Simulation summary

HgP2 (P63/mmc, hexagonal), at 8 GPa / vdW-DF (remark: doubtful: it relaxed to a cell whose proportions differ from the given one's by over 8%) / density of states within about 0.2 eV of the Fermi level: 0.219 states/eV per atom
TaMnFeSn (F-43m, cubic) / HSE06 / volume: 14.0 Å³ per atom
SrNiAgGa (R3m, rhombohedral), same cell size and shape as SrNiCuGa / GGA-PBEsol (remark: without LO-TO splitting) / top optical phonon: 247 cm⁻¹
ordered In0.5Al0.5P0.75Sb0.25 (R3m, rhombohedral) / mBEEF / hole mass (harmonic mean over directions): 0.273 m_e
ordered Sn0.5Ge1.5O3 (R3, rhombohedral), at 0.5 GPa / rVV10 (remark: without LO-TO splitting) / top optical phonon: 604 cm⁻¹
ordered KSe0.5S0.5 (P63mc, hexagonal) / r²SCAN (remark: without LO-TO splitting) / top optical phonon: 358 cm⁻¹
zincblende gallium nitride (F-43m, cubic) / LDA / energy relative to the wurtzite structure: 7.10 meV/atom
ZrNbAl4 (F-43m, cubic) / r²SCAN / volume: 16.6 Å³ per atom
Ni2CrS4 (I-42m, tetragonal) / r2SCAN+rVV10 / density: 3.885 g/cm³ / mean distance to the nearest neighbour: 2.135 Å / lattice constant a: 5.153 Å / lattice constant c: 9.582 Å / mean distance from Ni to its 4 nearest neighbours: 2.182 Å
monoclinic hafnium oxide (P21/c, monoclinic), -1% isotropic strain within the (010) plane / GGA-PBEsol / computed band gap: 4.01 eV [experiment: unstrained HfO2 (monoclinic, P21/c): band gap 5.8 eV]
h-boron nitride (P63/mmc, hexagonal), applied [1-100]–[0001] shear of +4.5% / rev-vdW-DF2 / lowest optical phonon at the zone centre (negative if imaginary): 90.43 cm⁻¹
ScAgCuGa (F-43m) / r²SCAN / density of states within about 0.2 eV of the Fermi level: 0.334 states/eV per atom / mean Fermi velocity: 6.376 10⁵ m/s
CuAgCdSiSe2Te2 (P1) / HSE06 / highest zone-centre vibration of the computed cell: 398.4 cm⁻¹ / energy of mixing from Cu2CdSiSe2Te2 and Ag2CdSiSe2Te2 in the C2 structure: 2.427 meV/atom
Cu2GaAl2 (P-3m1, trigonal) / SevenNet-l3i5 (machine-learned potential) / bulk modulus: 100 GPa
Ti6MoAlC4 (P-6m2, hexagonal) / SOGGA / density of states within about 0.4 eV of the Fermi level: 0.477 states/eV per atom
molybdenum triboride (R-3m, rhombohedral), +0.8% isotropic strain within the (0001) plane / r²SCAN (remark: without LO-TO splitting) / top optical phonon: 930 cm⁻¹
Lu2BiSbO6 (R3), +1% biaxial strain in the (0001) plane / SCAN0 / computed smallest direct gap: 5.291 eV
Au3Cu (I4/mmm), -1.2% biaxial strain in the (100) plane / r²SCAN / computed band gap: 0.00 eV [experiment: unstrained Au3Cu (ordered L1_2, Pm-3m): band gap 0 eV (metallic, no gap)]
ordered Hg0.8Zn0.2Se0.4Te0.6 (R3m, rhombohedral), (11-20) plane strained biaxially by -3%, remaining dimensions unchanged / Stillinger-Weber (force field) / lowest optical phonon at the zone centre (negative if imaginary): 23.54 cm⁻¹
SrIrGe2 (R-3m, rhombohedral), +1.5% isotropic strain within the (0001) plane / LDA / density of states within about 0.2 eV of the Fermi level: 0.627 states/eV per atom / mean Fermi velocity: 4.097 10⁵ m/s / energy relative to the unstrained cell: 6.344 meV/atom / mean in-plane stress, positive in tension: 3.408 GPa
Sc3NiZn2 (P4/mmm, tetragonal) / MGGAC / computed band gap: 0.00 eV
germanium diselenide (R-3m, rhombohedral) / rVV10 / density: 5.445 g/cm³ / mean distance to the nearest neighbour: 2.643 Å / lattice constant a: 3.730 Å / lattice constant c: 17.50 Å / mean distance from the Ge site to its 6 nearest neighbours: 2.643 Å [experiment: GeSe2 (orthorhombic): density 4.345 g/cm³]
Cs2GeS3 (C2/m, monoclinic) / LDA / hole mass (harmonic mean over directions): 1.402 m_e
Hf3Si2 (P4/mbm), -1% biaxial strain in the (110) plane / AM05 / density of states within about 0.2 eV of the Fermi level: 0.686 states/eV per atom / energy relative to the unstrained cell: 3.292 meV/atom / mean in-plane stress, positive in tension: -2.952 GPa
ordered Cs0.25K0.25Rb0.5MgAs (I4mm, tetragonal) / GGA-PBEsol / mean electron mass: 0.14 electron masses
Zn4S3Te (Cm) / GGA-PBEsol (remark: doubtful) / mean electronic relative permittivity: 6.856 / long-wavelength refractive index (mean over directions): 2.619
delafossite copper indium oxide / HSE06 / volume: 13.7 Å³ per atom [experiment: volume 13.60 Å³/atom (diffraction)]
In3AlP3Bi (R3m, rhombohedral) / MN15-L / mean electron mass: 0.10 electron masses
GaInAsN (P3m1, trigonal) / r²SCAN / volume: 19.0 Å³ per atom
TiSnTe6 (Pm, monoclinic) / rVV10 / volume: 31.2 Å³ per atom
MgSc3Mn2 (P4/mmm, tetragonal) / WC (remark: doubtful: it includes the strain energy of another functional's geometry) / energy of formation: 0.03 eV per atom
HfV3P2 (I4mm, tetragonal) / LDA (remark: doubtful: it includes the strain energy of another functional's geometry) / energy of formation: -0.91 eV per atom